Calculations on SiI₃ [C2/m] with rev-vdW-DF2 yield a V/N of 41 Å³ per atom. Measurements on SiI3 (R-3) find a volume of 40.90 Å³/atom (173 K, diffraction). With DFT-LDA, we obtain for EuSiCO [P3m1] a V/N of 15 Å³ per atom. With PET-OMat-S+D3(BJ) (machine-learned potential), we obtain for NaCl [P6₃/mmc] (started as P-62m) a V/N of 22 Å³ per atom. In the lab, NaCl (Fm-3m) shows a volume of 22.42 Å³/atom (295 K, diffraction). Calculations on Te₂V₂O₉ [Fdd2] (+3% biaxial strain in the (001) plane) with PET-OMat-S (machine-learned potential) yield a V/N of 15 Å³ per atom. In the lab, unstrained Te2V2O9 (Fdd2) shows a volume of 13.21 Å³/atom (diffraction). Calculations on CoNiF4 [Cmmm] (+2.4% biaxial strain in the (001) plane) with MACE-MPA-0 (machine-learned potential) yield a V/N of 12 Å³ per atom. With DFT-LDA, we obtain for trigonal Te (+0.75% biaxial strain in the (11-20) plane) a V/N of 32 Å³ per atom. Experimentally, unstrained Te (P3221) has a volume of 33.77 Å³/atom (diffraction). With DFT (PBE), we obtain for SrSnO₃ [Imma] a V/N of 14 Å³ per atom. As measured, SrSnO3 (Pnma) has a volume of 13.13 Å³/atom (diffraction). Calculations on GeSi2C2Sn [Imm2] (at 6 GPa) with PET-OMAD-S (machine-learned potential) yield a V/N of 14 Å³ per atom.